Calculated properties

PBE+D3(BJ) gives InAlNSb (space group Pm) (+0.8% biaxial strain in the (001) plane) a lattice constant a of 5.741 Å, a lattice constant b of 3.233 Å, a lattice constant c of 8.612 Å, a density of 5.771 g/cm³, a mean distance to the nearest neighbour of 2.203 Å and a shortest distance from N to its first shell of neighbours of 1.877 Å.
r2SCAN meta-GGA predicts that Ir4Cd (space group R-3m) has a computed band gap of 0.00 eV.
PBE+U gives Sr2PVO6 (space group I4/mmm) a volume of 11.0 Å³/atom.
GW (G0W0 from LDA) gives zinc-blende InP (space group F-43m) (-2.25% uniaxial strain along [110]) a computed smallest direct gap of 1.163 eV. Measurements on unstrained InP (zincblende, F-43m) find a band gap of 1.34 eV (300 K, direct).
DFT (PBEsol) gives ScBiO2Se (space group I4mm) a lattice constant a of 3.723 Å, a lattice constant c of 11.77 Å, a density of 7.428 g/cm³ and a mean distance to the nearest neighbour of 2.348 Å.
HSE06 hybrid DFT predicts that a 2D slab of Fe2AsI (ΔL/L0 = +1% along the in-plane direction orthogonal to a shortest lattice vector, other dimensions clamped) (remark: doubtful: this k-mesh is coarse for a metal) has a work function of 5.27 eV.
DFT (PBEsol) predicts that a 2D slab of WTaTe4 has a density of states within about 0.2 eV of the Fermi level of 0.298 states/eV per atom.
rev-vdW-DF2 gives AlBN2 (space group Pmm2) (pressurized to 3 GPa) a volume of 10.9 Å³/atom.
HSE06@PBE predicts that NaNbS2 (space group P63/mmc) (+1.5% biaxial strain in the (10-10) plane) has a computed smallest direct gap of 1.718 eV.
SCAN predicts that beta-Li3AsO4 has a mean electron mass of 0.60 m_e.
DFT (PBE) predicts that LaFe4P12 (space group Im-3) (-2.4% uniaxial deformation along [111]) has a lattice constant a of 7.811 Å, a density of 5.118 g/cm³, a mean distance to the nearest neighbour of 2.283 Å, a shortest distance from P to its first shell of neighbours of 2.231 Å, a longest distance from P to its first shell of neighbours of 2.373 Å and a mean transverse strain of 0.511 %. In experiments on unstrained LaFe4P12 (Im-3), a = 7.832 Å (powder) and the density is 5.08 g/cm³ (X-ray density, X-ray diffraction).
DFT (PBEsol) gives ordered GeS0.5Se1.5 (space group C2) (under biaxial strain of +2.4% in the (001) plane) a computed smallest direct gap of 1.682 eV.
r2SCAN meta-GGA gives B2NP (space group P3m1) an elastic constant C33 of 680.8 GPa, an elastic constant C44 of 177.5 GPa, a Poisson's ratio (Hill average) of 0.162, a Vickers hardness (empirical estimate) of 29.73 GPa, a longitudinal speed of sound in a polycrystal of 12.46 km/s and a transverse speed of sound in a polycrystal of 7.910 km/s.
HSE06@PBE predicts that Ge2Y2Te5 (space group P-3m1) (under biaxial strain of +1.5% in the (0001) plane) has a computed smallest direct gap of 1.265 eV.
r2SCAN meta-GGA gives SnGe2Te3 (space group P4/mmm) (pressurized to 8 GPa) a volume of 25.2 Å³/atom.
DFT (PBE) gives NiAgAl3 (space group P3m1) (+3.6% biaxial strain in the (0001) plane) a lattice constant a of 4.376 Å, a lattice constant c of 15.23 Å, a density of 4.882 g/cm³, a mean distance to the nearest neighbour of 2.473 Å, a shortest distance from Al to its first shell of neighbours of 2.349 Å and a longest distance from Al to its first shell of neighbours of 3.015 Å.
PET-OMat-S (machine-learned potential) gives cubic perovskite SrTiO3 (+1.2% uniaxial deformation along [111]) a volume of 12.3 Å³/atom. Experiment gives unstrained SrTiO3 (Pm-3m) a volume of 11.91 Å³/atom (diffraction).
HSE03 predicts that HgCdSeTe (space group R3m) has a computed band gap of 0.00 eV.
GW (G0W0 from PBE) gives ordered Mg0.5Zn0.5O (space group P-6m2) a computed band gap of 2.95 eV. In experiments on Mg0.5Zn0.5O (alloy, P63mc), the band gap is 4.5 eV (film).
DFT (PBE) gives Ru2FeSi (space group Fm-3m) (on the lattice of Ru2GeSi) a mean distance to the nearest neighbour of 2.588 Å and a mean distance from the Fe site to its 8 nearest neighbours of 2.588 Å.
r2SCAN meta-GGA predicts that MoReS4 (space group P-6m2) has a density of states within about 0.2 eV of the Fermi level of 0.543 states/eV per atom.
MACE-MPA-0 (machine-learned potential) gives YAl3O6 (space group Pm) a bulk modulus of 119 GPa.
MACE-MPA-0 (machine-learned potential) predicts that Zn5HgTe6 (space group P3m1) has a volume of 31.0 Å³/atom.
r2SCAN meta-GGA predicts that AgInBi (space group Imm2) (-2% uniaxial deformation along [010]) has a volume of 25.0 Å³/atom.
PET-OMat-S (machine-learned potential) gives GaVC2 (space group R3m) an energy of formation of 0.41 eV/atom.
DFT (PBEsol) predicts that NiFe (space group C2/m) has a density of states within about 0.2 eV of the Fermi level of 0.865 states/eV per atom, a mean Fermi velocity of 3.000 10⁵ m/s, a spin polarisation near the Fermi level of -56.85 % and a largest spin moment on one atom of 2.526 μB. In experiments on Fe0.5Ni0.5 (alloy, Fm-3m), the ordered moment is 2.54 μB (single crystal, for Fe, 300 K, disordered, neutron scattering).
DFT (PBEsol) gives HfSnO4 (space group P21/c) (+3% uniaxial deformation along [001]) a longest distance from Hf to its first shell of neighbours of 2.085 Å and a mean transverse strain of -1.064 %.
WC gives RuMoN2 (space group R-3m) a computed band gap of 0.00 eV.
HSE06 hybrid DFT predicts that Cr2BiBr2I (space group Pmm2) has a computed band gap of 0.00 eV.
DFT (PBEsol) predicts that W2TeO9 (space group Cmmm) (-1.2% uniaxial deformation along [001]) has a computed smallest direct gap of 1.354 eV.
PBE+U gives Sr3Ni2O6 (space group R-3c) a volume of 13.1 Å³/atom.
PBEsol+D3(BJ) predicts that HgMg2SeTe2 (space group I-4m2) has an elastic constant C13 of 39.71 GPa, an elastic constant C33 of 43.79 GPa, an elastic constant C44 of 15.59 GPa, a Poisson's ratio (Hill average) of 0.384, a longitudinal speed of sound in a polycrystal of 3.341 km/s and a transverse speed of sound in a polycrystal of 1.449 km/s.